DFT results

| Formula | Symmetry | Case | Functional | Remark | Result | expt. |
|---|---|---|---|---|---|---|
| MgNb2N3 | P63/mmc | - | DFT-r2SCAN | the magnetic order is undecided | magnetization M 0.1 Bohr magnetons per atom | - |
| TiO₂-II | Pbcn | - | r²SCAN+rVV10 | - | bulk modulus B 233 GPa | bulk modulus 206 GPa (quasi-hydrostatic compression in a laser-heated diamond anvil cell) |
| TiTaRe2 | P4/mmm | (221) surface | DFT-r2SCAN | - | γ_surf 3.6 J/m² | - |
| BaPr₂Se₃ | P-3m1 | - | r²SCAN+rVV10 | - | formation energy per atom -2.2 eV/atom | - |
| CaMgPd2 | Fm-3m | - | DFT-r2SCAN | - | formation energy per atom -0.6 eV/atom | - |
| LiTaNb₂HO₃ | P4/mmm | - | DFT-r2SCAN | - | density ρ 8.80 g/cc; signed distance to the hull of all other phases (positive above) 273 meV per atom; atomisation energy per atom 5.81 eV/atom; electronic density of states at the Fermi level N(EF) 0.47 per eV per atom | - |
| double perovskite LiSm₂IrO₆ | - | - | DFT-r2SCAN | - | bulk modulus B 132 GPa | - |
| TiMoSi₄ | Cmmm | - | DFT-r2SCAN | - | magnetization M 0.0 Bohr magnetons per atom | - |
| Cs₄Re₂O₉ | P2₁ | - | DFT-r2SCAN | - | computed band gap 1.7 eV | - |
| Ti₄VC₄N | I4/m | - | DFT-r2SCAN | - | density ρ 5.17 g/cc; signed distance to the hull of all other phases (positive above) 52 meV per atom; atomisation energy per atom 6.94 eV/atom; electronic density of states at the Fermi level N(EF) 0.31 per eV per atom | - |
| CaGa₂N₂ | R-3m | - | HSE06 with spin-orbit coupling where it matters, at 300 K | - | hole density-of-states effective mass (HSE06) 0.74 m_e | - |
| rhombohedral BaTiO3 | R3m | - | DFT-PBEsol | - | maximum longitudinal piezoelectric constant e33 7.49 C m⁻²; maximum longitudinal piezoelectric strain coefficient 151.5 pC/N; g33,max 90.1 mV m/N; largest shear piezoelectric strain constant 302.6 pC/N; hydrostatic piezoelectric coefficient dh 27.1 pC/N; maximum thickness-extensional electromechanical coupling k_t² 43.3 % | - |